First-principles data

Task: estimate the DFT-r2SCAN result for a (101̄0)-oriented Nb₂CAs MAX phase surface (P6₃/mmc, #194).
Answer: γ_surf 1.8 J/m²

Task: estimate the r²SCAN+U result for brannerite-type MgV2O6 (C2/m).
Answer: mean atomic volume 11 Å³ per atom
Experiment gives MgV2O6 (C2/m) a volume of 11.28 Å³/atom (diffraction).

Q: What does DFT-r2SCAN give for monoclinic NbAlO₄ (C2/m, #12)?
A: The Debye sound velocity is 4.84 km/s, the maximum sound velocity over all directions is 9.16 km/s, the speed of the slowest acoustic mode in its slowest direction is 3.58 km/s, the polycrystalline acoustic impedance is 36.2 MRayl and the κ_min (Cahill, 300 K) is 1.37 W/m·K.

Q: What does DFT-PBEsol give for Zn₂BaO₃ (Immm, #71)?
A: The calculated density is 6.69 g/cm3 and the E_compound − E_competing phases is 21 meV per atom.

Q: What does r²SCAN+rVV10 give for a (0 0 1)-oriented In₂Cu₂La surface (P4/nmm, #129)?
A: The γ_surf is 1.4 J/m².

Q: What does HSE06 with independent particles give for GdRbS₄ (P4/nbm, #125)?
A: The HSE06 high-frequency dielectric constant in the independent-particle approximation is 5.13 and the α at 193 nm based on the HSE06 electronic structure is 104.48 per μm.

Q: What does DFT-r2SCAN give for ordered Sc₀.₅Ga₀.₅N (Pna2₁, #33)?
A: The modulus of rigidity is 60 GPa and the Young's modulus (Y) is 160 GPa.

Task: estimate the r²SCAN+rVV10 result for IrSrBa₂ (Immm, #71).
Answer: modulus of rigidity 9 GPa and Young's modulus (Y) 23 GPa

Task: estimate the r²SCAN with the coupling to phonons result for Ni₄Tb₃Si₄ (Immm, #71).
Answer: electronic heat capacity coefficient calculated with r2SCAN, after any correction for spin-orbit interaction 25.77 mJ/(mol K²)

Q: What does DFT-r2SCAN give for the (100) surface of AgZn2GaS4 (Pmn21)?
A: The γ_surf is 0.5 J/m².

Task: estimate the DFT-r2SCAN result for Al₂Co₃Si (P3̄m1, #164).
Answer: ΔHf -0.5 eV/atom

Task: estimate the r²SCAN+rVV10 result for a (0001)-oriented Sn₂CdAs₂ surface (R3̄m, #166).
Answer: γ_surf 0.3 J/m²

Q: What does an independent-particle absorption spectrum (r²SCAN, shifted to HSE06's gap) give for Sr3Ga4O9 (P-1) (gap: HSE06, wavelength: 589, thickness: 500)?
A: The theoretical energy of the absorption threshold above the fundamental gap is 0.17 eV, the index of refraction at 589 nm is 1.75 and the birefringence value (Δn) at λ = 589 nm is 0.016.

Task: estimate the DFT-r2SCAN result for Li4ZrO4 (Cmcm).
Answer: fraction of the positive contribution to thermal expansion canceled by modes with negative Grüneisen parameters at room temperature (r2SCAN) 5 %, fully quasi-harmonic mean linear thermal expansivity at room temperature computed with r2SCAN 16.6 ×10⁻⁶ K⁻¹ and product of the modulus of elasticity E and the squared mean coefficient of linear thermal expansion at room temperature from r²SCAN 25.2 J/(m³ K²)

Task: estimate the DFT-HSE06 result for BeCd₄Te₅ (I4̄, #82).
Answer: mean atomic volume 32 Å³ per atom

Q: What does DFT-r2SCAN give for Cu₂MgSi (Fm3̄m, #225)?
A: The modulus of rigidity is 18 GPa and the Young's modulus (Y) is 53 GPa.

Task: estimate the DFT-r2SCAN result for La₂OSeF₂ (R3̄m, #166).
Answer: ΔHf -3.8 eV/atom

Task: estimate the DFT-r2SCAN result for Sc3Ni4Ge4 (Immm).
Answer: modulus of rigidity 86 GPa and Young's modulus (Y) 213 GPa

Q: What does DFT-r2SCAN give for CoCaSrN₂ (C2/m, #12)?
A: The magnetic moment per atom is 0.0 μ_B/atom.

Q: What does r²SCAN+rVV10 give for a (1 1 0)-oriented HgAg₂GeTe₄ surface (I4̄, #82)?
A: The γ_surf is 0.4 J/m².

Task: estimate the Meep, on r²SCAN with the gap of HSE06 result for ordered Ba₀.₂₅Sr₀.₇₅TiO₃ (P4/mmm, #123).
Answer: zone efficiency of a planar lens at 633 nm 46 %

Task: estimate the r²SCAN+rVV10 result for Zn₂CdSe₃ (Imm2, #44) (temperature: 300).
Answer: c-axis lattice thermal conductivity at room temperature from the Boltzmann transport equation with r2SCAN 6.90 W/m·K

Q: What does DFT-r2SCAN give for a (1 1 4)-oriented Sn₃Fe₂ZnCu₆S₁₂ surface (I4̄, #82) (remark: may be polar)?
A: The γ_surf is 0.5 J/m².

Q: What does DFT-r2SCAN give for VGaO₄ (Cmcm, #63)?
A: The magnetic moment per atom is 0.0 μ_B/atom.